Calculated properties

formula, space group, case, method, remark, result, expt.
Rh3Al5, Cmm2, on the lattice of Ag3Al5, WC, -, density of states within about 0.2 eV of the Fermi level 0.513 states/eV per atom, -
cubic TiF3, -, -, optB88-vdW, -, volume 15.0 Å³ per atom, TiF3 (R-3c): volume 14.53 Å³/atom (diffraction)
trigonal Si5C, No. 156, -, DFT-r2SCAN, -, density of states within about 0.2 eV of the Fermi level 0.067 states/eV per atom, -
tetragonal ordered Ge0.2Sn0.8Se0.2Te0.8, No. 107, -, DFT-PBEsol, "doubtful: the cells may differ in a second way, such as a distortion that only some of them made, so their differences needn't come from the stated change; without LO-TO splitting", top optical phonon 139 cm⁻¹, -
rhombohedral Sc2AsTe, No. 160, -, DFT-r2SCAN, -, lattice constant a 3.931 Å; lattice constant c 20.62 Å; density 5.278 g/cm³; mean distance to the nearest neighbour 2.769 Å, -
rhombohedral NiAlF6, No. 148, -, PET-OMat-S (machine-learned potential), doubtful: the cell is unstable against strain in DFT, elastic constant C44 75.79 GPa; Poisson's ratio (Hill average) 0.108; longitudinal speed of sound in a polycrystal 5.804 km/s; transverse speed of sound in a polycrystal 3.847 km/s; elastic Debye temperature 555.2 K, -
tetragonal Ru3WSi2, No. 123, -, HISS, -, computed band gap 0.00 eV, -
orthorhombic Ag3Sb, No. 59, -, HISS+SOC, -, density of states within about 0.2 eV of the Fermi level 0.110 states/eV per atom, -
tetragonal Al4NAs2Bi, No. 82, -, HISS+SOC, -, computed band gap 0.36 eV, -
orthorhombic AuIr3, No. 65, -, DFT-r2SCAN, -, "density of states within about 0.2 eV of the Fermi level 1.376 states/eV per atom; mean Fermi velocity 3.610 10⁵ m/s; Drude plasma energy (mean over directions) 7.027 eV; resistivity times mean free path, ρλ (mean over directions) 5.012 10⁻¹⁶ Ω m²", -
trigonal BiMgRbCl6, No. 149, -, r²SCAN+rVV10, -, volume 31.2 Å³ per atom, -
cubic KCsSe, No. 216, -, DFT-PBEsol, -, computed band gap 1.85 eV, -
hexagonal Cu3Ni2Mg, No. 191, -, r²SCAN+rVV10, -, computed band gap 0.00 eV, -
Li2ZnGeTe4, I-42m, -, MACE-MPA-0 (machine-learned potential), -, volume 30.4 Å³ per atom, -
rhombohedral GePb3C3Sn, No. 160, -, DFT (LDA), -, energy of formation 1.16 eV per atom, -
trigonal ordered Ga1.5Al1.5PBi2, No. 156, -, DFT-PBEsol, -, shear modulus (Hill average) 22.20 GPa; Young's modulus (Hill average) 57.99 GPa; elastic constant C11 77.67 GPa; elastic constant C12 38.77 GPa; elastic constant C13 28.19 GPa; elastic constant C33 104.4 GPa, -
HfWIn4, F-43m, -, DFT-HSE06, -, volume 20.8 Å³ per atom, -
TaNb3N4O4, Cm, -, PBE0, -, computed smallest direct gap 3.848 eV, -
LiTiPtAl, F-43m, -, MACE-MPA-0 (machine-learned potential), -, volume 14.5 Å³ per atom, -
monoclinic Al2CaO4, No. 11, uniaxial strain ε = +1.2% along [100], DFT-HSE06, -, computed smallest direct gap 6.876 eV, -
cubic Sc4AsN3, No. 221, -, DFT-PBEsol, doubtful: the cell and its end members may not have kept one structure, energy of mixing from ScN and ScAs in the Fm-3m structure 488.8 meV/atom, -
tetragonal RhRu, No. 123, -, mBEEF, doubtful, energy of mixing from Rh and Ru in the Fm-3m structure 0.668 meV/atom, -
triclinic ordered BaTeSe0.5S0.5, No. 1, under biaxial strain of +1.2% in the (001) plane, DFT-r2SCAN, -, volume 37.2 Å³ per atom, -
tetragonal IrPdSrGe2, No. 119, -, DFT-r2SCAN, -, volume 19.5 Å³ per atom, -
orthorhombic ordered Sc0.625Ga0.375N, No. 71, -, BEEF-vdW, doubtful: it includes the strain energy of another functional's geometry, energy of formation -1.10 eV per atom, -
anti-CdI2-type Ti2O, -, uniaxial strain ε = +2% along [1-100], r²SCAN+D3(BJ)-ATM, -, computed band gap 0.00 eV, -
ZnZr, P4/nmm, -, DFT-r2SCAN, -, "density of states within about 0.2 eV of the Fermi level 0.646 states/eV per atom; mean Fermi velocity 3.959 10⁵ m/s; Drude plasma energy (mean over directions) 4.532 eV; Drude plasma energy (in the basal plane) 5.084 eV; resistivity times mean free path, ρλ (mean over directions) 12.26 10⁻¹⁶ Ω m²; resistivity times mean free path, ρλ (in the basal plane) 9.438 10⁻¹⁶ Ω m²", -
orthorhombic Al3B2As5, No. 44, -, DFT-HSE06, -, lattice constant a 3.714 Å; lattice constant b 18.69 Å; lattice constant c 5.437 Å; density 4.199 g/cm³; mean distance to the nearest neighbour 2.208 Å; shortest distance from As to its first shell of neighbours 2.090 Å, -
ZnGePAs, Cc, -, DFT-r2SCAN, doubtful, mean electron mass 0.22 electron masses, -
rock-salt SnAs, -, -, DFT-PBEsol, without LO-TO splitting, top optical phonon 95 cm⁻¹, -
tetragonal AuAgK2H6, No. 139, -, DFT-PBEsol, doubtful, mean electron mass 0.22 electron masses, -
HfMoZrCN2, Cmcm, at 16 GPa, DFT-HSE06, -, computed band gap 0.00 eV, -